Computed values

At the HSE06 level, a SnAuPd(110) slab (I4mm, tetragonal) (t_film = 7.5 Å) (remark: doubtful) shows a WF of 4.52 eV.
According to HSE06, a neutral barium self-interstitial (Ba_i) in barium hexaboride (BaB6) (Pm-3m, cubic) (56-atom supercell) has a theoretical highest occupied to lowest unoccupied eigenvalue gap of 0.000 eV.
According to LDA, a MgCa5S6(010) slab (C2/m, monoclinic) (t_film = 5.9 Å) has a CBM depth below vacuum of 2.81 eV.
At the PBEsol+D3(BJ) level, an indium-on-aluminum substitution (InAl) in AlBa3N3 (P63/m, hexagonal) (substituted fraction x = 1/6) shows a theoretical largest gap near E_F of 0.296 eV and a theoretical highest occupied to lowest unoccupied eigenvalue gap of 0.296 eV.
At the PBEsol level, the (110) surface of Tl2Cu2GeTe4 (Fmm2) (12.4 Å film) shows a CBM depth below vacuum of 4.37 eV.
At the HSEsol level, an ordered In0.6Al0.4P0.6Sb0.4(11-20) slab (R3m, rhombohedral) (t_film = 8.4 Å) shows a theoretical smallest direct gap of 1.828 eV.
At the r2SCAN level, a hafnium-on-titanium substitution (HfTi) in TiClI2 (Ama2, orthorhombic) (substituted fraction x = 1/8) (remark: doubtful) shows a total magnetic moment per cell of 5.999 μB.
According to HSE06, a bismuth-on-lithium substitution (BiLi) in FeLa2LiO6 (R-3, rhombohedral) (substituted fraction x = 1/4) (remark: not the ground state; doubtful) has a theoretical largest gap near E_F of 2.458 eV.
At the SevenNet-0 (machine-learned potential) level, a BiUTe(100) slab (P4/nmm, tetragonal) (t_film = 10.9 Å) shows a surface energy per unit area of 0.40 J m⁻².
At the HSE06 level, a SnRu6Hf5(001) slab (Immm, orthorhombic) (t_film = 20.4 Å) shows a WF of 4.36 eV.
According to r2SCAN+rVV10, SnCdAt4 (P21/m, monoclinic) has a Cd–neighbour distance averaged over the 6 closest atoms of 3.110 Å and a Sn–neighbour distance averaged over the 6 closest atoms of 3.242 Å.
At the WC level, an InHgPSe(11-20) slab (R3m, rhombohedral) (t_film = 8.4 Å) shows a CBM depth below vacuum of 4.13 eV.
According to HSE06, Sn2Ca (R-3m, rhombohedral) has a bulk modulus of 40 GPa.
According to r2SCAN+D3(BJ), titanium trisulfide (TiS3) (P21/m, monoclinic) has an a-axis lattice constant of 4.976 Å, a unit-cell edge length b of 3.398 Å and a c lattice constant of 8.763 Å. In experiments on TiS3 (P21/m), a = 4.968, b = 3.401, c = 8.81 Å (295 K, powder X-ray diffraction, on the paper's own axes).
At the MGGAC level, Au2MgCa (R-3m, rhombohedral) shows a density of electronic states g(E) within roughly 0.2 eV on either side of the Fermi level of 0.439 states/eV per atom and a mean Fermi velocity ⟨v_F⟩ of 7.941 10⁵ m/s.
According to r2SCAN, the (10-10) surface of Hf2V3Fe (P63/mmc) (13.3 Å film) has a theoretical E_g of 0.00 eV.
According to HSE06, Ag2HgSiOSe3 (Cm) has a density of 5.967 g cm⁻³, a mean NN distance of 2.172 Å, an a-axis lattice constant of 8.832 Å, a unit-cell edge length b of 7.976 Å, a c lattice constant of 6.926 Å and a lattice parameter β (conventional cell) of 127.3 °.
According to PBEsol, a CoMoP(100) slab (Pnma, orthorhombic) (t_film = 5.7 Å) has a theoretical E_g of 0.00 eV.
At the SCAN+rVV10 level, a neutral oxygen vacancy (VO) (site 1 of 4) in Ti2PbCaO6 (Amm2, orthorhombic) (30-atom supercell, referenced to the pure elements) (remark: doubtful: it includes the strain energy of another functional's geometry) shows a ΔE_f of 6.25 eV.
According to PBEsol, Al2Co3Nb (P4/mmm, tetragonal) has a bulk modulus of 206 GPa.
At the PBEsol level, MnSrF6 (R-3m, rhombohedral) shows a maximum local spin moment of 2.478 μB.
At the HISS level, a neutral C vacancy (5-fold site) in RbC (Pnma) (32-atom cell) shows a theoretical largest gap near E_F of 1.900 eV, a theoretical highest occupied to lowest unoccupied eigenvalue gap of 1.900 eV, a total magnetic moment per cell of 2 μB and a maximum local spin moment of 1.603 μB.
According to PET-MAD-S 1.6+D3(BJ) (machine-learned potential), Cs3ClBr2 (P-3m1, trigonal) has a formation enthalpy of -2.23 eV atom⁻¹.
At the HSEsol level, a GaAg2BaGe(100) slab (P4/nmm, tetragonal) (t_film = 9.1 Å) (remark: doubtful: it includes the strain energy of another functional's geometry) shows a surface energy per unit area of 0.87 J m⁻².
At the PBEsol level, a (110)-cut slab of AlAuTa2 (≈8-Å-thick layer) shows a density of electronic states g(E) within roughly 0.2 eV on either side of the Fermi level of 0.808 states/eV per atom.
At the HSE06 level, a neutral Sr vacancy in SrAgO2 (P4/mmm) (32-atom cell, from the pure elements) (remark: doubtful: it includes the strain energy of another functional's geometry) shows a ΔE_f of 7.32 eV.
According to HSE06, S substituting for N in Mn3SnN (Pm-3m) (1 in 7) has a total magnetic moment per cell of 67.02 μB and a maximum local spin moment of 3.093 μB.
According to HSE06, the (110) surface of TaIrGe (F-43m) (8.4 Å film) has a theoretical E_g of 0.18 eV. In experiments on bulk TaIrGe (cubic half-Heusler (LiAlSi-type), F-43m), the band gap is 1.64 eV (ceramic, 300 K, UV-vis diffuse reflectance).
According to r2SCAN, ordered WGe0.75Si1.25 (Amm2, orthorhombic) has an a-axis lattice constant of 9.212 Å, a unit-cell edge length b of 4.608 Å and a c lattice constant of 7.939 Å.
According to r2SCAN+D3(BJ)-ATM, a neutral O interstitial in Cs3IrF6 (C2/m) (30-atom cell, from the pure elements) (remark: doubtful: it includes the strain energy of another functional's geometry) has a ΔE_f of -0.62 eV.
According to HSE06, the (001) surface of Sc4In2O (I4/mmm) (22.6 Å film) has a density of electronic states g(E) within roughly 0.2 eV on either side of the Fermi level of 0.272 states/eV per atom.
At the r2SCAN level, a Cu2SiS2Se(010) slab (Imm2, orthorhombic) (t_film = 22.0 Å) shows a CBM depth below vacuum of 4.09 eV.